Calculated properties

Formula  Symmetry  System  Method  Remark  Volume per atom [Å³ per atom]  experimental value
monoclinic Pd6AgAu3In2  Cm, no. 8  -  DFT (PBEsol)  -  16  -
cubic Cs2LiBiCl6  Fm-3m, no. 225  -  PET-OMat-S (machine-learned potential)  -  31  -
monoclinic nickel diphosphide  C2/c, no. 15  biaxially strained by +3% in the (010) plane  vdW-DF-cx  -  15  unstrained NiP2 (C2/c): volume = 14.59 Å³/atom (diffraction)
cubic Fe2Pd  Fd-3m, no. 227  -  optB86b-vdW  -  13  -
Ni3InSn2  P6/mmm  -  DFT (PBEsol)  -  17  -
cubic Ba2SrNa  F-43m, no. 216  -  DFT (PBEsol)  -  51  -
hexagonal TiGe  P63/mmc, no. 194  -  vdW-DF-C09  -  18  -
rhombohedral Pb5SSe2Te2  R3m, no. 160  -  HISS  -  30  -
tetragonal NaAgCdGeSe4  I-4, no. 82  uniaxial [100] strain of -0.5%  PET-MAD-S 1.6 (machine-learned potential)  -  27  -
monoclinic TlMgGaI2Br4  C2, no. 5  -  DFT (r2SCAN)  -  35  -
rhombohedral PdMg  R-3m, no. 166  -  AM05  -  16  PdMg (Pm-3m): volume = 15.19 Å³/atom (diffraction)
tetragonal LiIn2AsTe2  I-4m2, no. 119  -  DFT (PBEsol)  -  31  -
Ba2HfTaO6  P4/mmm  -  r²SCAN+D3(BJ)  -  14  -
cubic RhAuCu4  F-43m, no. 216  -  MS-B86bl  -  13  -
AuGaTe2  P1  -  HSE06+D3(BJ)  -  26  -
monoclinic MgH4O2I2  C2/m, no. 12  -  SevenNet-l3i5 (machine-learned potential)  -  20  -
PbNi2Sn2O7  I4/mmm  -  DFT (r2SCAN)  not the ground state  12  -
trigonal MgSc2GeO6  P-3m1, no. 164  biaxially strained by -0.8% in the (0001) plane  rigid-ion Morse (force field)  -  12  -
hexagonal LaAg3Al2  P6/mmm, no. 191  -  r²SCAN+SOC  -  20  volume = 20.21 Å³/atom (diffraction)
orthorhombic Pb2GeSn  Pmm2, no. 25  under 3 GPa  HSEsol  -  32  -
brownmillerite barium indium oxide  -  -  DFT (r2SCAN)  -  17  volume = 16.97 Å³/atom (diffraction)
trigonal LiHgBiF6  P3, no. 143  uniaxial [0001] strain of -0.5%  DFT (PBEsol)  -  12  -
gamma''-NbNi3  I4/mmm, no. 139  uniaxial [110] strain of +0.5%  DFT (LDA)  -  12  unstrained NbNi3 (I4/mmm): volume = 12.14 Å³/atom (diffraction)
MgZnO2  P4/nmm  at 2 GPa  WC  -  9  -